First-principles data

LiCd$_{2}$GaTe$_{4}$ in I-42m, no. 121
functional: HSE
theoretical minimum direct energy gap: 2.075 eV

HgGaSbSe in R3m, no. 160
functional: GGA-PBEsol
volume per atom: 29 Å^3/atom

NaTaO$_{2}$ in R3m, no. 160
functional: SevenNet-l3i5 (machine-learned potential)
elastic constant C$_{44}$: 68.63 GPa
Hill-averaged Poisson ratio: 0.306
longitudinal wave velocity of the polycrystalline aggregate: 6.177 km s⁻¹
polycrystalline shear wave velocity: 3.264 km s⁻¹
Debye temperature from elastic constants: 486.0 K

Co$_{3}$In$_{2}$B$_{2}$ in Cmmm, no. 65
functional: HSE
remark: doubtful
volume per atom: 12 Å^3/atom

BeZn$_{4}$S$_{3}$Se$_{2}$ in R3m, no. 160
functional: LAK
remark: doubtful: it includes the strain energy of another functional's geometry
formation energy per atom: -1.0 eV per atom

TaNb$_{2}$Si$_{6}$ in I2$_{1}$2$_{1}$2$_{1}$, no. 24, I212121 order with 33% unlike pairs
functional: r²SCAN
calculated density: 6.808 g/cm^3
average nearest-neighbor distance: 2.572 angstrom
lattice parameter a: 4.788 angstrom
lattice parameter b: 8.297 angstrom
length of lattice vector c: 13.15 angstrom

WTa$_{3}$Te$_{8}$ in P-6m2, no. 187
functional: mBEEF
mean density of states in a window of roughly ±0.4 eV centred on E$_{F}$: 0.558 states/eV per atom

Ir$_{5}$Ni$_{3}$ in I-4m2, no. 119
functional: CHGNet 0.3.0 (machine-learned potential)
volume per atom: 13 Å^3/atom

MgZnMo2O8 in P2, +1.5% shear strain between [010] and [001]
functional: GGA-PBEsol
theoretical minimum direct energy gap: 2.402 eV

Ga$_{2}$As$_{2}$Se$_{3}$Te$_{3}$ in P2/m, no. 10
functional: HSE
mean density of states in a window of roughly ±0.2 eV centred on E$_{F}$: 0.263 states/eV per atom

CoPd4In in Cmmm
functional: r²SCAN+rVV10
mean density of states in a window of roughly ±0.2 eV centred on E$_{F}$: 0.391 states/eV per atom
spin polarization near E$_{F}$: -17.77 %
maximum spin magnetic moment on a single atom: 2.198 μB

C2H6Hg in P21/c, +3.38% shear strain between [001] and [010]
functional: rVV10
remark: doubtful
hole effective mass (harmonic mean over directions): 1.817 m_e

Ti$_{3}$NbCoAl$_{5}$ in P4mm, no. 99
functional: PET-OMat-S (machine-learned potential)
remark: without LO-TO splitting
highest Γ-point phonon frequency: 356 cm^-1

Sr$_{4}$AuZn$_{3}$ in Pmm2, no. 25
functional: r²SCAN+D4+SOC
mean density of states in a window of roughly ±0.2 eV centred on E$_{F}$: 0.731 states/eV per atom

Hf$_{4}$TeSe$_{3}$ in C2, no. 5, +1.6% biaxial strain in the (010) plane
functional: PET-OMAD-S (machine-learned potential)
volume per atom: 20 Å^3/atom

C$_{6}$H$_{12}$S$_{2}$ in P-1, no. 2
functional: HSE06+D3
remark: doubtful
electron effective mass: 3.44 m_e

La$_{2}$Ni$_{3}$Pd$_{4}$ in Fmmm, no. 69
functional: GGA-PBEsol
theoretical band gap E$_{g}$: 0.0 eV

TiMoS$_{2}$Te$_{2}$ in P-6m2, no. 187, +2.25% biaxial strain in the (0001) plane, other dimensions held
functional: r²SCAN+rVV10
net magnetic moment μ: 0.0 Bohr magnetons per atom

LiAg$_{2}$PCl$_{6}$ in R3, no. 146, -2% biaxial strain in the (0001) plane
functional: r²SCAN+D3(BJ)
theoretical minimum direct energy gap: 3.307 eV

urea (CH4N2O) in P-421m
functional: DFT-LDA
volume per atom: 8 Å^3/atom
experiment: volume = 9.11 Å³/atom (293 K, diffraction)

Zr$_{3}$Co$_{3}$Zn$_{2}$Hg in Amm2, no. 38, Pm order with 50% unlike pairs
functional: HSE
theoretical band gap E$_{g}$: 0.0 eV

CuCr$_{5}$Se$_{8}$ in F-43m, no. 216
functional: LAK
net magnetic moment μ: 1.1 Bohr magnetons per atom

Ag$_{2}$GeSTe$_{2}$ in Cmc2$_{1}$, no. 36, +0.8% uniaxial strain along [100]
functional: GGA-PBEsol
theoretical band gap E$_{g}$: 0.0 eV

A15 V$_{3}$Au
functional: r²SCAN
calculated density: 10.22 g/cm^3
average nearest-neighbor distance: 2.494 angstrom
lattice parameter a: 4.845 angstrom
average nearest-neighbor distance at the 12-coordinate Au site: 2.708 angstrom
experiment: a = 4.876 Å (A15)